crystal, space group, system, functional, result, observed
ordered In0.5Ga0.5N, "P3m1, #156", -, B3PW91, computed band gap 1.67 eV, "In0.5Ga0.5N (alloy, wurtzite, P63mc): band gap = 1.75 eV (film, 295 K, optical absorption)"
B2 LiPd(110), -, 4.2 Å film, PBE, surface energy 0.98 J/m², -